DFT results

According to r²SCAN, Ba3O2(SO4) [Cmc21] has a heat of formation of -2.53 eV/atom. According to r²SCAN, CuCdIn4 [P4/mcc, No. 124] has an atomic volume of 22.2 A^3/atom. According to r2SCAN+U, Sr16CuNi15O48 [P-1, No. 2] has an atomic volume of 12.0 A^3/atom. At the HSE level, SrMgO2 [P4/mmm] shows a calculated direct band gap of 3.50 eV. At the r²SCAN level, brownmillerite-type Ca2MnAlO5(211) shows a surface energy of 1.44 J/m^2. According to GGA-PBEsol, Ti6Ge5(001) [Ibam, No. 72] has a WF of 3.62 eV. According to G₀W₀@r2SCAN, AgAlGeSe4 [I-4, No. 82] (start: r²SCAN) has a smallest vertical quasi-particle gap at the G₀W₀ level with an r²SCAN reference of 2.78 eV and a direct QP gap minus fundamental QP gap (G_0W_0 from r2SCAN) of 0.16 eV. According to r2SCAN+rVV10, Y4TeS2 [R-3m, No. 166] (remark: the magnetic order is undecided) has a net spin moment of 0.03 μ_B/atom. At the r²SCAN level, a Ca_i center in wurtzite GaN [P63mc, No. 186] shows a binding energy (BE) of one additional Ca atom of -7.69 eV, an insertion voltage for a single Ca atom of -3.84 V, a relaxation volume Ω_rel of an interstitial calcium atom of 29.7 Å^3 and a change in total cell magnetisation on addition of one calcium atom of 0.00 μB. According to r²SCAN, Ba3SiO5(100) [I4/mcm, No. 140] has a surface energy of 0.78 J/m^2. According to r²SCAN, PbLaO [P4/nmm] has a heat of formation of -2.35 eV/atom. At the r²SCAN level, AgBe16Sn15As32 [P-4, No. 81] shows an incompressibility of 68 GPa. At the r2SCAN+rVV10 level, orthorhombic KMgCl3 shows an atomic volume of 23.6 A^3/atom. At the r²SCAN level, the (210) surface of TaNbTc2 [Fm-3m] shows a WF of 4.04 eV. At the r²SCAN level, Sc2Pt3Si2 [Pbam, No. 55] shows a specific surface energy of the easiest face in its most favourable termination of 1.71 J/m^2. According to r²SCAN, SrCo2Al9(21-30) [P6/mmm, No. 191] (spin-paired calculation) has a surface energy of 1.53 J/m^2. According to r2SCAN+rVV10, against HSE06's band edges, an Ag_i center in TeS2 [R-3m, No. 166] has a min(E_T − E_V, E_C − E_T) for the deepest defect level of 0.16 eV. According to r²SCAN, Ba5Sb2O2 [C2/m, No. 12] has a D_calc of 5.18 g/cm3, an energy relative to the most stable decomposition products of 89 meV per atom and an energy of cohesion of 4.25 eV/atom. At the r2SCAN+U level, LaWO4 [P2/c, No. 13] shows an atomic volume of 13.7 A^3/atom. At the r²SCAN level, Ti4C3 [C2/m, No. 12] shows a heat of formation of -0.83 eV/atom. According to r²SCAN, La2InH2 [I4/mmm, No. 139] has a shear modulus G of 24 GPa and a Young's modulus of elasticity of 64 GPa. According to r²SCAN, LaAg2Ga3 [P6/mmm, No. 191] has a heat of formation of -0.38 eV/atom. According to HSEsol, Ca2SnSe4 [Cmmm] has a heat of formation of -1.42 eV/atom. At the r2SCAN+rVV10 level, hexagonal ZnIn2S4 [P63mc, No. 186] shows an atomic volume of 22.7 A^3/atom. Measurements on ZnIn2S4 (P63mc) find a volume of 22.63 Å³/atom (diffraction).